Computed values

Compound & Space group & Method & Formation enthalpy [eV atom⁻¹] & measured \\
\hline
ordered InI₀.₅Br₀.₅ & Pmmn & r2SCAN+rVV10 & -0.63 & - \\
K2PdF6 & P-3m1 & r2SCAN+rVV10 & -2.37 & formation enthalpy -2040 kJ/mol, or -2.349 eV per atom (at 298 K, by solution calorimetry) \\
Sm3WO6(BO3) & P63 & r²SCAN & -3.31 & - \\
Sc3SnC & Pm-3m & r2SCAN+rVV10 & -0.93 & - \\
PbCuScS₃ & Cmcm & r2SCAN+rVV10 & -1.24 & - \\
Mg2Ru(CN)6 & P-31m & r2SCAN+rVV10 & -0.26 & - \\
MoSeS (molybdenum sulfide selenide) & P3m1 & vdW-DF3-opt2 & -0.79 & - \\
RbAgF2 & Pmmn & r²SCAN & -1.97 & - \\
Na2LiTl2 & I4/mmm & PBE & -0.14 & - \\
ZrTiTe4 & P-3m1 & r2SCAN+rVV10 & -0.93 & - \\
PtP₂O₇ (platinum pyrophosphate) & P2₁/c & r²SCAN & -1.77 & - \\
Nb4O9I2 & Imm2 & r2SCAN+rVV10 & -2.52 & - \\
AgZrS₂ & P6₃/mmc & r²SCAN & -1.18 & - \\
RaBaPd & P2₁3 & r2SCAN+rVV10 & -0.35 & - \\
RbIBr₂ (rubidium dibromoiodide) & C2/m & r2SCAN+rVV10 & -1.04 & - \\
Zn₂F₅ & Immm & r2SCAN+rVV10 & -2.15 & - \\
Cs2PbI2F2 & I4/mmm & r2SCAN+rVV10 & -2.08 & - \\
SbF₃ (antimony(III) fluoride) & P2₁2₁2₁ & r2SCAN+rVV10 & -2.49 & SbF3 (Ama2): formation enthalpy -916 kJ/mol (298 K) \\
Li₂NbAgB₄ & P-6m2 & r2SCAN+rVV10 & -0.46 & - \\
monoclinic diboron trisulfide & P2₁/c & r²SCAN & -0.49 & formation enthalpy -252.3 kJ/mol (monoclinic, 298 K) \\
Li₂GaAlO₄ & P2₁ & r2SCAN+rVV10 & -2.62 & - \\
Heusler Ni₂MnIn & - & r²SCAN & -0.21 & formation enthalpy -98 kJ/mol (give or take 0.021, by direct reaction calorimetry) \\
Ti₂Si₂SbTe & P4mm & r²SCAN & -0.55 & - \\
CsInW₂O₈ & P-3 & r²SCAN & -2.26 & - \\